Simulation summary

With r2SCAN, we obtain for LiBaBr3 (Cmcm) a theoretical band gap of 4.54 eV.
Calculations on WTe₂Br (No. 59) with r2SCAN+rVV10 yield a density of 8.23 g/cm³, an energy above competing phases of 196 meV/atom, a cohesive energy of 3.78 eV/atom and a states at Fermi level of 0.55 per eV per atom.
Calculations on Zn₈BN (No. 156) with r2SCAN yield a width of the clear window above the lowest plasmon of 0.00 eV, a width of the hyperbolic range of photon energy of 0.60 eV, a chroma C* of 9, a lightness L* of 85, a redness a* of 0.00 and a yellowness b* of -9.
With r2SCAN, we obtain for Cu₄SnP₁₀ (No. 160) a magnetic moment of 0.00 μB/atom.
Calculations on CsCu4Se3 (P4/mmm) with r2SCAN+rVV10, from the optical spectrum yield a plasma energy of the free electrons of 2.17 eV.
With PBEsol, we obtain for Y₅Ru₂Ge (No. 140) a volume of 23.2 Å³/atom.
With HSE06, we obtain for Be₂SbN₃ (No. 36) a theoretical least direct gap of 3.27 eV, a density of 5.26 g/cm³ and an energy above competing phases of 232 meV/atom.
With r2SCAN+rVV10, we obtain for wolframite-type scandium tantalate (No. 13) a volume of 11.6 Å³/atom.
Calculations on PbInBr₃ (No. 148) with BEEF-vdW yield a formation energy of -0.90 eV/atom.
With r2SCAN, we obtain for CuZnAl (No. 164) a magnetic moment of 0.00 μB/atom.
Calculations on Hg₂BeSnS₄ (No. 121) with r2SCAN (remark: without LO-TO splitting) yield a highest zone-center phonon of 485 cm-1.
With DD-RSH-CAM with spin-orbit coupling, we obtain for BAsO₃ (No. 9) a theoretical band gap of 7.96 eV.
Calculations on ordered Ba₀.₇₅Sr₀.₂₅Sn₀.₇₅Si₀.₂₅ (No. 38) with linear response in PBEsol yield an electron-phonon coupling λ of 0.24.
Calculations on WMoSe4 (P-6m2) with HSE06 yield an assured density-of-states mass of the holes in HSE06 of 0.75 mₑ and a mean hole mass within the layers in HSE06 of 0.59 mₑ.
Calculations on CeP₂O₇ (No. 29) with HSE06 yield a theoretical band gap of 3.34 eV.
Measurements on NaLiSO4 (P31c) find a volume of 11.83 Å³/atom (296 K, diffraction). Calculations on lithium sodium sulfate (No. 62) with r2SCAN yield a volume of 11.8 Å³/atom.